Computed values

We ran LDA+U on ZrSi2GeO8 (space group P-1) and found that its computed smallest valence-to-conduction band gap at the same k-point is 2.351 eV. When GeSnO4 (space group Pmn21) is calculated with PBEsol0, the computed smallest valence-to-conduction band gap at the same k-point is 3.793 eV. We ran r2SCAN0 on Sc2GaLaO6 (space group R3) and found that its computed smallest valence-to-conduction band gap at the same k-point is 7.341 eV. When fluorite cadmium(II) fluoride (uniaxial ε_[110] = -4.5%, ε⊥ = 0) is calculated with DFT (PBEsol), the computed smallest valence-to-conduction band gap at the same k-point is 3.422 eV. Experiment gives unstrained CdF2 (Fm-3m) a smallest direct gap of 8.4 eV.